Calculated properties

| Formula | Symmetry | System | Theory | Remark | Result | lab value |
|---|---|---|---|---|---|---|
| rock-salt YSb | - | - | GGA-PBEsol | - | unit-cell parameter a 6.114 Å; ρ$_{calc}$ 6.122 g/cm³; mean distance to the closest neighbouring atom 3.057 Å; shortest interatomic contact 3.057 Å | a = 6.165 Å (NaCl type), density 5.97 g/cm³ (cubic) |
| HfZrO4 | Pmmn | (010) surface, 3.6 Å film | GGA-PBEsol | - | valence band maximum below the vacuum level 6.1 eV | - |
| orthorhombic tungsten niobium vanadium oxide (WNb$_2$VO$_8$) | No. 47 | - | GGA-PBE | - | formation enthalpy -2.3 eV per atom | - |
| Hg2STe | R3m | Bi substituting for Te, 1 in 7 | r²SCAN | - | density of states within about 0.4 eV of the Fermi energy 0.166 states/eV per atom | - |
| cubic barium lanthanum iron oxide (BaLaFe$_2$O$_6$) | No. 225 | - | GGA-PBE | - | total magnetic moment per atom 0.6 μ_B/atom | - |
| SrBi2O6 | P-31m | Cl substituting for O, 1 in 18 | AM05 | doubtful: it includes the strain energy of another functional's geometry | substitutional energy 0.8 eV | - |
| orthorhombic hafnium tin oxide (HfSn$_3$O$_8$) | No. 47 | neutral Sn vacancy defect (Vac$_{Sn}$) (site 1 of 3), 24-site supercell, all Δμ = 0 relative to the elemental phases | GGA-PBE | - | formation energy E$_f$ 11.7 eV | - |
| orthorhombic Si$_2$N$_2$O | No. 36 | (010) surface plane, 8.2 Å thick film | RPBE | - | CBM depth below vacuum 3.2 eV | - |
| orthorhombic ordered PdGe$_{0.5}$Si$_{0.5}$ | No. 31 | (100) surface plane, 5.2 Å thick film | MACE-MPA-0 (machine-learned potential) | - | E$_{surf}$ 1.1 J/m² | - |
| rhombohedral ordered Sn$_{0.5}$Ge$_{2.5}$N$_4$ | No. 166 | C substituting for N (C$_{N}$) (next to 4 Ge), substituted fraction x = 1/16 | PBE+D3 | doubtful: it includes the strain energy of another functional's geometry | substitutional energy 2.8 eV | - |
| tetragonal barium telluride (Ba$_2$Te$_3$) | No. 109 | (110) surface plane, 9.4 Å thick film | HSE06 | - | CBM depth below vacuum 3.2 eV | - |
| ZrO2 | P42/nmc | Ti substituting for Zr, 1 in 8 | r²SCAN | - | substitutional energy 1.4 eV | - |
| rutile SnO$_2$ | - | (100) surface plane, 7.2 Å thick film | PW91 | - | valence band maximum below the vacuum level 7.7 eV | SnO2 (rutile, P42/mnm): ionisation energy 8.5 eV |
| body-centered cubic Ni | - | - | GGA-PBE | - | total magnetic moment per atom 0.5 μ_B/atom | Ni (bcc, Im-3m): saturation moment per atom 0.52 μB (film, grown on GaAs(100), thickness up to 3.5 nm) |
| rhombohedral copper tin phosphide (Cu$_4$SnP$_{10}$) | No. 160 | Ge substituting for P (Ge$_{P}$) (site 1 of 4), substituted fraction x = 1/20 | GGA-PBEsol | - | substitutional energy 1.0 eV | - |
| Nb2CN | P3m1 | (11-20) surface, 8.2 Å film | GGA-PBE | - | mean distance to the closest neighbouring atom 2.014 Å; height difference between the highest and lowest nuclei in the film 6.706 Å; shortest interatomic contact 1.970 Å | - |
| tetragonal Si$_4$C$_3$Ge | No. 121 | N substituting for C (N$_{C}$) (site 1 of 2), substituted fraction x = 1/12 | PET-OMat-S (machine-learned potential) | - | substitutional energy -0.4 eV | - |
| trigonal In$_3$NPSb | No. 156 | - | PET-OMAD-S (machine-learned potential) | - | volume 24 Å³ per atom | - |
| Ge2Si | C2/m | neutral Si vacancy (next to 2 Ge and 2 Si), 36-atom cell | GFN1-xTB (tight binding) | - | calculated ε(lowest unoccupied) − ε(highest occupied) 0.000 eV | - |
| hexagonal tantalum molybdenum selenide (TaMoSe$_4$) | No. 187 | neutral Mo vacancy defect (Vac$_{Mo}$), 24-site supercell, all Δμ = 0 relative to the elemental phases | PBE+D3(BJ) | - | formation energy E$_f$ 5.2 eV | - |
| rhombohedral Sn$_3$Se$_5$S | No. 146 | - | LDA | doubtful: it includes the strain energy of another functional's geometry | formation enthalpy -0.4 eV per atom | - |
| zinc-blende CdSe | - | - | GGA-PBEsol | - | volume 28 Å³ per atom | CdSe (P63mc): volume 28.05 Å³/atom (diffraction) |
| cubic RuRh$_3$ intermetallic | No. 221 | - | GGA-PBE | - | isotropic aggregate V$_S$ 3.760 km s⁻¹; Debye temperature from elastic constants 513.8 K | Rh0.75Ru0.25 (alloy, Fm-3m): Debye temperature 396.9 K (calorimetric, from 1.4 to 4.2 K data, low-temperature specific heat) |
| SnBiInTe4 | R3m | - | optB86b-vdW | doubtful: it includes the strain energy of another functional's geometry | formation enthalpy -0.3 eV per atom | - |
| monoclinic SnZrS$_2$Se$_2$ | No. 6 | sheet, 2-layer slab | r²SCAN | - | density of states within about 0.2 eV of the Fermi energy 0.115 states/eV per atom | - |
| PtNi4 | C2/m | - | MACE-MPA-0 (machine-learned potential) | - | formation enthalpy 0.0 eV per atom | - |
| rhombohedral copper iridium osmium oxide (Cu$_2$IrOsO$_6$) | No. 148 | - | WC | doubtful: it includes the strain energy of another functional's geometry | alloy formation enthalpy from the R$\bar{3}$c parent compounds CuOsO$_3$ and CuIrO$_3$ -14.77 meV/atom | - |
| bcc Fe | No. 229 | (111) surface plane, 8.9 Å thick film | GGA-PBE | - | density of states within about 0.2 eV of the Fermi energy 1.132 states/eV per atom; spin polarization near the Fermi level 4.69 %; largest local spin magnetic moment μ$_{spin}$ 2.976 Bohr magnetons | - |
| rhombohedral lead cadmium telluride (PbCdTe$_2$) | No. 166 | - | GGA-PBE | - | volume 32 Å³ per atom | - |
| orthorhombic HfTi$_2$CN$_2$ | No. 44 | (010) surface plane, 8.7 Å thick film | GGA-PBEsol | - | mean distance to the closest neighbouring atom 2.077 Å; height difference between the highest and lowest nuclei in the film 6.611 Å; shortest interatomic contact 1.989 Å | - |
| tetragonal ordered Cd$_{0.5}$Hg$_{0.5}$Te | No. 115 | - | LDA | - | ρ$_{calc}$ 7.168 g/cm³; mean distance to the closest neighbouring atom 2.771 Å; avg. distance from Cd to its 4 NNs 2.767 Å; avg. distance from Hg to its 4 NNs 2.784 Å | - |
| orthorhombic Sr$_2$Pt$_2$Cd intermetallic | No. 71 | (100) surface plane, 9.1 Å thick film | GGA-PBE | - | work function 2.9 eV | - |